Simulation summary

formula, space group, case, measured, functional, result
N, C2221, under 3 GPa pressure, "N2 (Pa-3): optical gap 8.5 eV (film, 6 K, VUV absorption)", HSE06+D3, computed energy gap 8.87 eV
HfSeTe, P3m1, "uniaxial [11-20] strain of +3.6%, laterally clamped", -, r²SCAN+D3(BJ), average nearest-neighbor distance ⟨d_NN⟩ 2.760 Å; minimum distance from Te to its nearest neighbors 2.857 Å; longest Te bond length in the first coordination shell 2.908 Å
CrBa2SbSO5, I4mm, -, -, AM05, magnetic moment 0.30 Bohr magnetons per atom
Hg5Se3Te2, R3m, -, -, r2SCAN, ρ_calc 7.784 g/cm^3; average nearest-neighbor distance ⟨d_NN⟩ 2.707 Å; unit cell dimension a 4.486 Å; cell parameter along the c axis 54.90 Å; Hg-site bond length averaged over the 4 nearest neighbours 2.748 Å